Calculated properties

T′-lanthanum cuprate, (1 0 0) surface plane, 9.9 Å thick film
functional: r2SCAN
near-Fermi-level density of states (DOS, window half-width ≈ 0.2 eV): 0.121 states/eV per atom

Sr3As4 (strontium arsenide) (Fdd2), (0 1 0) surface plane, 13.3 Å thick film
functional: rev-vdW-DF2
ionization potential (IP): 3.52 eV

BiSbS2I2 (Pmn2_1), two-dimensional crystal, 2-layer stack
functional: HSE06
EA: 3.86 eV

GeSi4 (Cm), Mg at the Si position (site 1 of 8), 1 of 24 replaced
functional: PBE
lattice parameter a: 6.812 Å
b-axis lattice constant: 3.935 Å
c lattice constant: 16.12 Å
mean distance between the dopant and its 4 nearest neighbours: 2.575 Å
relative change in volume per atom: 1.942 %

HfTiGe2Te8 (Cm), two-dimensional crystal, 2-layer stack
functional: HSE06
calculated band-gap energy: 0.91 eV

Hf3ZrO8 (hafnium zirconium oxide) (I-42m), neutral Zr self-interstitial, supercell size: 24 atoms
functional: HSE06@PBE
calculated largest spacing between adjacent energy levels near the Fermi level: 3.096 eV
calculated energy gap between occupied and unoccupied states: 1.252 eV

CsRbO2 (cesium rubidium oxide) (Imm2), (1 0 0) surface plane, 8.4 Å thick film
functional: PBE+D3
ionization potential (IP): 1.88 eV

PtCdAl2 (P-3m1), (10-10) surface, 14.2 Å film
functional: PBE
work function φ: 3.83 eV

Sn2Ge2H, two-dimensional crystal, H → Br in the outermost H layer
functional: PBEsol
avg. NN distance rNN: 2.509 Å
thickness between the outermost atoms: 16.17 Å
distance from a substituted site to the nearest host atom in the film: 2.482 Å

Hf3ZrMoWN6 (R3), neutral Zr vacancy, 48-atom cell
functional: PBEsol
near-Fermi-level density of states (DOS, window half-width ≈ 0.4 eV): 0.403 states/eV per atom

MgGaAlO4 (magnesium gallium aluminum oxide) (Imma), Na at the Mg position, 1 of 4 replaced
functional: PBE
lattice parameter a: 5.862 Å
b-axis lattice constant: 5.965 Å
c lattice constant: 8.412 Å
mean distance between the dopant and its 4 nearest neighbours: 2.131 Å
relative change in volume per atom: 2.366 %

CdZnTe2 (cadmium zinc telluride) (P3m1), (11-20) surface plane, 4.4 Å thick film
functional: PBE0@PBE
calculated minimum direct band gap: 3.900 eV

SnSiO4 (Cmmm), N substituting for O (3-fold site), 1 in 16
functional: mBJ
remark: doubtful
calculated largest spacing between adjacent energy levels near the Fermi level: 3.548 eV

CrIrCoPb (F-43m)
functional: PET-OMat-S (machine-learned potential)
remark: without LO-TO splitting
highest phonon wavenumber at q = 0 (without LO–TO splitting): 193 cm⁻¹

γ′-TaCo3, (1 1 1) surface plane, 6.2 Å thick film
functional: r2SCAN
surface energy γ: 3.09 J/m^2

wurtzite aluminum nitride, (11-20) surface plane, 11.0 Å thick film
functional: PBE
EA: 2.84 eV
measured: AlN (P63mc): electron affinity 1.9 eV

α-SnSe (Pnma), sheet, 2 layers
functional: optB88-vdW
ionization potential (IP): 4.59 eV
measured: SnSe (orthorhombic (GeS-type, Pnma)): ionisation energy 4.92 eV ((100) face, XPS secondary cut-off)

FeNiB (Fmmm)
functional: vdW-DF-cx
near-Fermi-level density of states (DOS, window half-width ≈ 0.4 eV): 0.853 states/eV per atom
DOS spin polarization near EF: -17.06 %
highest spin magnetic moment among all atomic sites: 1.736 Bohr magnetons

Hf4AgCu intermetallic (C2/m), (1 0 0) surface plane, 5.7 Å thick film
functional: PBEsol
work function φ: 3.94 eV

CoFe7N2 (cobalt iron nitride) (P4/mmm)
functional: PBE
net spin moment: 1.87 μ_B/atom

Li2ZrTeO6 (R3)
functional: PBEsol
calculated largest spacing between adjacent energy levels near the Fermi level: 3.094 eV
calculated energy gap between occupied and unoccupied states: 3.094 eV
measured: band gap 4.08 eV

PtNiCu6 (P4/mmm), Ga substituting for Ni, 1 in 4
functional: r2SCAN
remark: doubtful: it includes the strain energy of another functional's geometry
ΔE_sub: -0.86 eV

Pb2SnSiCl12 (C2)
functional: optB86b-vdW
remark: doubtful: it includes the strain energy of another functional's geometry
mixing enthalpy with respect to P312 PbSiCl6 and P312 PbSnCl6: -0.096 meV atom⁻¹

hexagonal InGaO3 (P63/mmc), (10-10) surface, 11.5 Å film
functional: PBE+D3(BJ)
calculated band-gap energy: 1.05 eV
measured: bulk InGaO3 (β-Ga2O3 type, C2/m): band gap 3.3 eV (approximate)

Pt2GeSi, (100)-oriented film, thickness: approx. 7 Å, indexing: ordered cell, substitution: Zr for outermost Ge
functional: PBEsol
near-Fermi-level density of states (DOS, window half-width ≈ 0.2 eV): 0.360 states/eV per atom

Al2SeS (P3m1), two-dimensional crystal, 2-layer stack
functional: LDA
calculated band-gap energy: 1.64 eV

Sc2GaN3 (scandium gallium nitride) (I4/mmm), Cd at the Ga position, 1 of 5 replaced
functional: PBEsol
ΔE_sub: 2.03 eV

GeSiO4 (P-421m), neutral O vacancy (next to 2 Ge and 1 Si), 24-atom cell
functional: PBEsol
calculated largest spacing between adjacent energy levels near the Fermi level: 2.836 eV
calculated energy gap between occupied and unoccupied states: 2.836 eV

CaMgRb2F6 (calcium magnesium rubidium fluoride) (Fm-3m)
functional: PBE
calculated largest spacing between adjacent energy levels near the Fermi level: 6.764 eV
calculated energy gap between occupied and unoccupied states: 6.764 eV

W3MoSi8 (Cmmm)
functional: PET-OMAD-S (machine-learned potential)
formation energy from the elements: -0.48 eV/atom

Co3O4 (tricobalt tetroxide) (I4_1/amd), Mn at the Co position (4-fold site), 1 of 12 replaced
functional: PBE
remark: doubtful: the cells may be in different spin or electronic states, so their differences needn't come from the stated change
lattice parameter a: 5.746 Å
c lattice constant: 8.128 Å
mean distance between the dopant and its 4 nearest neighbours: 1.969 Å
relative change in volume per atom: 3.529 %

In7Te10 (indium telluride) (R32)
functional: r2SCAN
calculated largest spacing between adjacent energy levels near the Fermi level: 1.363 eV
calculated energy gap between occupied and unoccupied states: 1.363 eV